Calculations on TiWB3 in Cmcm with DFT (PBEsol) yield a density of 9.515 g cm⁻³, an average nearest-neighbor distance ⟨dNN⟩ of 1.997 Å, a unit-cell parameter a of 3.191 Å, a b-axis lattice constant of 18.96 Å, a unit cell dimension c of 3.047 Å and an average W-site bond length (12 nearest neighbors) of 2.394 Å.

Calculations on SiS2-type BeCl2 (+3% uniaxial strain along [001]) with DFT-LDA yield an electron effective mass m* of 0.37 mₑ.

Calculations on TiSiC2 in P3m1 with SCAN yield an atomic volume of 11.6 Å^3/atom.

Calculations on GeZn2PSb in P4mm with PET-OMat-S (machine-learned potential) yield a ΔEf of 0.18 eV atom⁻¹.

Calculations on TiMoCu2 in P4mm with SevenNet-0 (machine-learned potential) (remark: doubtful: it relaxed to a cell whose proportions differ from the given one's by over 8%) yield a lowest zone-centre optic mode frequency (negative when imaginary) of 126.2 cm^-1.

Calculations on Ga4Al2P5Sb in Pm with PET-MAD-S 1.6 (machine-learned potential) yield a ΔEf of -0.47 eV atom⁻¹.

Calculations on hcp Co in P63/mmc (-4.5% biaxial strain in the (0001) plane) with MEAM (force field) yield an atomic volume of 10.4 Å^3/atom. As measured, unstrained Co (P63/mmc) has a volume of 11.07 Å³/atom (diffraction).

Calculations on LiCaAlF6 in P-31m with DFT (PBEsol) yield a ΔE relative to the P-31c configuration of 325.6 meV/atom.

Calculations on InGa2AlSe4 in P3m1 (+1% biaxial strain in the (0001) plane) with r²SCAN+D4 yield a calculated smallest direct gap of 1.112 eV.

Calculations on La3FeAl2O9 in P4/mmm with SCAN yield a magnetization M of 0.16 Bohr magnetons per atom.

With DFT (PBE), we obtain for Mo3Ni2C in P4132 a magnetization M of 0.00 Bohr magnetons per atom.

Calculations on GeZrO3 in Pm-3m with DFT-LDA yield an atomic volume of 13.4 Å^3/atom.

Calculations on SrHfBi2Sb4 in P4/mmm (+2% biaxial strain in the (001) plane) with r2SCAN meta-GGA (remark: doubtful) yield a DOS at EF of 0.528 states/eV per atom.

Calculations on cubic ZrO2 in Fm-3m (at 12 GPa) with PBE0 yield a calculated band gap of 5.94 eV. Measurements on ZrO2 (cubic fluorite, Fm-3m) at ambient pressure find a band gap of 5.8 eV (indirect).

Calculations on NbMo2Al6 in C222 with r2SCAN meta-GGA yield an atomic volume of 15.7 Å^3/atom.

Calculations on B2 CoFe in Pm-3m with r2SCAN meta-GGA (remark: doubtful) yield an average electron speed at the Fermi level of 6.549 10⁵ m/s.

Calculations on B2 TiRu with DFT (PBE) yield an atomic volume of 14.6 Å^3/atom. In the lab, TiRu (Pm-3m) shows a volume of 14.47 Å³/atom (diffraction).

With DFT (PBEsol), we obtain for ZrHf3O8 in Immm a ΔEf of -3.60 eV atom⁻¹.

With DFT (PBEsol), we obtain for Fe3Co8Pd in P2/m (+1% biaxial strain in the (010) plane) a mean density of states in a window of roughly ±0.4 eV centred on EF of 1.106 states/eV per atom, a spin polarisation near the Fermi level of -47.12 %, a highest spin magnetic moment among all atomic sites of 2.626 μB, a strain energy of 1.540 meV/atom and a ⟨σ∥⟩ (tension positive) of 2.221 GPa.

With r²SCAN+SOC, we obtain for Zr3HfO8 in P4/mmm (at 4.5 GPa) an atomic volume of 10.8 Å^3/atom.

Calculations on Hg3Li in P63/mmc with PET-OMAD-S (machine-learned potential) yield an atomic volume of 20.0 Å^3/atom.

With SevenNet-0 (machine-learned potential), we obtain for Ba2SnPbO6 in P4/mmm a GH of 68.95 GPa, an E_VRH of 172.4 GPa, a stiffness matrix element C11 of 206.8 GPa, a stiffness matrix element C12 of 79.52 GPa, a stiffness matrix element C13 of 60.57 GPa and a stiffness matrix element C33 of 220.7 GPa.

With DFT (PBEsol), we obtain for Ti6Co3Al7 in Pmm2 a mean density of states in a window of roughly ±0.4 eV centred on EF of 0.929 states/eV per atom and a highest spin magnetic moment among all atomic sites of 0.012 μB.

Calculations on Ag2GaAlO4 in P-3m1 with DFT (PBEsol) yield a stiffness matrix element C33 of 468.0 GPa, a stiffness matrix element C44 of 17.80 GPa and a Poisson's ratio (Voigt–Reuss–Hill average) of 0.347.

Calculations on 2H-SnS2 in P-3m1 with PBE+D3(BJ) yield a calculated smallest direct gap of 1.625 eV. Experiment gives it a smallest direct gap of 2.88 eV (CdI2 type, single crystal, forbidden direct transitions, optical absorption).

Calculations on TiZrO4 in P-4m2 with MACE-MPA-0 (machine-learned potential) yield an atomic volume of 11.1 Å^3/atom.

Calculations on NbMo2 in Fmmm with MACE-MPA-0 (machine-learned potential) (remark: without LO-TO splitting) yield a highest phonon wavenumber at q = 0 (without LO–TO splitting) of 218 cm^-1.

With DFT (PBE), we obtain for MnP-type NiSi in Pnma (+3% biaxial strain in the (001) plane) a mean density of states in a window of roughly ±0.2 eV centred on EF of 0.270 states/eV per atom and a ⟨σ∥⟩ (tension positive) of 7.751 GPa.

Calculations on Al3InP4 in P-43m with DFT (PBEsol) yield a lowest zone-centre optic mode frequency (negative when imaginary) of 91.91 cm^-1, a relative permittivity εr (electronic contribution, averaged over directions) of 8.935, a long-wavelength index of refraction (isotropic average) of 2.989 and a birefringence (ne − no) of 0.000.

Calculations on In2GaAlN4 in Pm (+1.8% shear strain between [001] and [010]) with HSE06@PBE yield a calculated band gap of 1.83 eV.

With DFT (PBEsol), we obtain for SiGe in Imm2 (+0.5% biaxial strain in the (010) plane) a maximum distance from Si to its first-shell neighbors of 2.408 Å and an εzz (z normal to the (010) plane) of -0.232 %.

With DFT-LDA, we obtain for K2PdF4 in I4/mmm a mean density of states in a window of roughly ±0.2 eV centred on EF of 0.247 states/eV per atom.